First-principles data

At the r2SCAN meta-GGA level, Ba2CaCuGa2F14 (C2/c) shows an electron density-of-states effective mass of 14 m_e, a CB effective density of states at 300 K of 1.3e+21 cm^-3, an energy offset of the next same-spin conduction band of 0.00 eV, an absolute energy difference between the majority- and minority-spin conduction band edges of 3.18 eV, a m_h of 50 m_e and a hole density-of-states effective mass of 14 m_e. At the r2SCAN meta-GGA level, Y4Ni3Ga intermetallic (Pmm2, no. 25) shows a Ga-site V_zz of 6.51 ×10²¹ V/m², an electric field gradient asymmetry η at the gallium nucleus of 0.20, an absolute value of the nuclear quadrupole coupling constant of gallium of 26.9 MHz and a position of the highest-frequency peak in the gallium NQR spectrum of 13.5 MHz. According to r2SCAN meta-GGA, Sc4PtZn3 intermetallic (P4/mmm, no. 123) has a volume of 18.2 Å3/atom. According to r2SCAN meta-GGA, PrPdGa intermetallic (Pnma, no. 62) has a ΔH_f of -0.87 eV per atom. At the r2SCAN meta-GGA level, SrMn2Si2 (strontium manganese silicide) (I4/mmm, no. 139) shows a ħω_p of 1.30 eV, a Fermi velocity v_F (rms) of 2.39 ×10⁵ m/s, a figure of merit ρ_0λ of 73.6 ×10⁻¹⁶ Ω m², a lowest free-carrier plasma energy of 1.15 eV, a ħω_p (max) of 1.37 eV and a ρλ product along the best axis of 67.8 ×10⁻¹⁶ Ω m². At the r2SCAN+U level, Rb3CaCu2F9 (C2) shows an electron occupation of the 4p subshell per rubidium atom of 6.0, a DOS-weighted average of E − E_VBM over occupied Rb 4p states of -8.02 eV, an electron occupation of the 3d subshell per copper atom of 9.1, a DOS-weighted average of E − E_VBM over occupied Cu 3d states of -2.76 eV, an electron occupation of the 2p subshell per fluorine atom of 5.8 and a DOS-weighted average of E − E_VBM over occupied F 2p states of -2.43 eV. At the r2SCAN+rVV10 level, CeLiTeSe (R3m, no. 160) shows an electron density-of-states effective mass of 3.6 m_e, a CB effective density of states at 300 K of 1.7e+20 cm^-3, an energy offset of the next same-spin conduction band of 0.02 eV, a hole density-of-states effective mass of 29 m_e, a valence-band effective DOS at 300 K of 3.9e+21 cm^-3 and a VB1–VB2 splitting in the spin channel of the VBM of 0.97 eV. According to HSE06 hybrid DFT, potassium struvite (KMgPO4·6H2O) has a calculated E_g (direct) of 6.65 eV and a calculated band gap with SOC of 6.62 eV. According to r2SCAN meta-GGA, Sc2IrSn intermetallic (P4/mmm, no. 123) has an incompressibility of 102 GPa. According to r2SCAN meta-GGA, Au2CuGa intermetallic (Fm-3m, no. 225) has a ΔH_f of -0.08 eV per atom. According to r2SCAN+U+rVV10, Cs2RbCr2Br7 (cesium rubidium chromium bromide) (I4/mmm, no. 139) has a net magnetization of 0.67 μ_B/atom. According to r2SCAN meta-GGA, MoNi4Rh intermetallic (C2/m, no. 12) has a Mo-site V_zz of 1.94 ×10²¹ V/m², an electric field gradient asymmetry η at the molybdenum nucleus of 0.10, an absolute value of the nuclear quadrupole coupling constant of molybdenum of 1.03 MHz, a position of the highest-frequency peak in the molybdenum NQR spectrum of 0.309 MHz, a Rh-site V_zz of 5.28 ×10²¹ V/m² and an electric field gradient asymmetry η at the rhodium nucleus of 0.05. At the r2SCAN+rVV10 shifted to the HSE06 gap level, CsCd2Cl5 (cesium cadmium chloride) (Cmcm, no. 63) shows a long-wavelength index of refraction of 1.80, a high-frequency dielectric constant ε_∞ of 3.25, an index of refraction at 589 nm of 1.84, a double refraction at long wavelengths of 0.030, a birefringence at 589 nm of 0.033 and an Abbe value of 35. According to r2SCAN meta-GGA, manganese(II) borohydride (Mn(BH4)2) (P-4n2, no. 118) has an electron band mass of 3.20 m_e. According to r2SCAN+U, GaCr2O6 (gallium chromium oxide) (P42/mnm, no. 136) has a calculated electronic band gap of 0.00 eV. According to r2SCAN meta-GGA, SrIr2Zn3 intermetallic (Cmcm, no. 63) has a C11 of 131 GPa, a C12 of 58.6 GPa, a C13 of 61.4 GPa, a C22 of 176 GPa, a C23 of 112 GPa and a C33 of 177 GPa. At the r2SCAN+rVV10 shifted to the HSE06 gap level, Cs2CoRhS4 (cesium cobalt rhodium sulfide) (Fddd, no. 70) shows a calculated excess of the optical onset over the energy gap of 0.27 eV, a direct absorption onset at α = 10 μm⁻¹ of 1.28 eV, an absorption coefficient at 589 nm from direct transitions of 36 per μm and a η_max of an ideal 0.5 μm thick solar cell (direct transitions only) of 23.5 %. According to r2SCAN meta-GGA, Cu2Sr3O4F2 (I4/mmm, no. 139) has a VB1–VB2 splitting in the spin channel of the VBM of 0.00 eV. At the r2SCAN shifted to the HSE06 gap level, AcMgReO6 (P312) shows a direct absorption onset at α = 1 μm⁻¹ of 3.77 eV, a calculated excess of the optical onset over the energy gap of 0.40 eV, a direct absorption onset at α = 10 μm⁻¹ of 4.03 eV, an absorption coefficient at 589 nm from direct transitions of 0.00 per μm and a η_max of an ideal 0.5 μm thick solar cell (direct transitions only) of 0.5 %. According to r2SCAN meta-GGA, Sr2W2N5 (strontium tungsten nitride) (C2/m, no. 12) has a calculated band gap with SOC of 0.00 eV. At the r2SCAN+U+rVV10 level, AgCo2F12 (silver cobalt fluoride) (P-1, no. 2) shows a Pugh ratio (K/G) of 1.55, a longitudinal elastic wave velocity (v_l) of 3.62 km/s, a transverse speed of sound of 2.13 km/s, an average sound speed v_avg of 2.36 km/s, a Debye temperature of 306 K and a minimum phonon thermal conductivity of 0.83 W m-1 K-1. According to HSE06 hybrid DFT, lithium yttrium bromide (Li3YBr6) (C2, no. 5) has a calculated electronic band gap of 5.33 eV. At the r2SCAN+rVV10 level, potassium acid carbonate (KHCO3) (P21/c, no. 14) shows a K-site V_zz of 1.05 ×10²¹ V/m², an electric field gradient asymmetry η at the potassium nucleus of 0.27, an absolute value of the nuclear quadrupole coupling constant of potassium of 1.54 MHz, a position of the highest-frequency peak in the potassium NQR spectrum of 0.778 MHz, a H-site V_zz of 2.14 ×10²¹ V/m² and an electric field gradient asymmetry η at the hydrogen nucleus of 0.21. Measurements on it find a field gradient asymmetry of 0.24 (for K, by nuclear magnetic resonance) and a quadrupole coupling of 1.5 MHz (for K, give or take 0.2, for ³⁹K, by nuclear magnetic resonance). According to r2SCAN meta-GGA, Ir2Cu intermetallic (P-3m1, no. 164) has a Cu-site V_zz of -2.32 ×10²¹ V/m², an electric field gradient asymmetry η at the copper nucleus of 0.00, an absolute value of the nuclear quadrupole coupling constant of copper of 12.3 MHz and a position of the highest-frequency peak in the copper NQR spectrum of 6.17 MHz.